When orthorhombic PbSnF$_{8}$ [#51] is calculated with HSE06, the calculated minimum direct band gap is 4.15 eV.
When monoclinic Ca$_{2}$(O$_{2}$)Cl$_{2}$ [#12] is calculated with HSE06, the calculated minimum direct band gap is 5.16 eV.
When cubic Cs$_{2}$NaRhI$_{6}$ [#225] is calculated with HSE06, the calculated minimum direct band gap is 1.45 eV.
Measurements on LaScO3 (Pnma) find a band gap of 6.0 eV (onset of optical conductivity). We ran r²SCAN on perovskite lanthanum scandate and found that its calculated minimum direct band gap is 4.50 eV.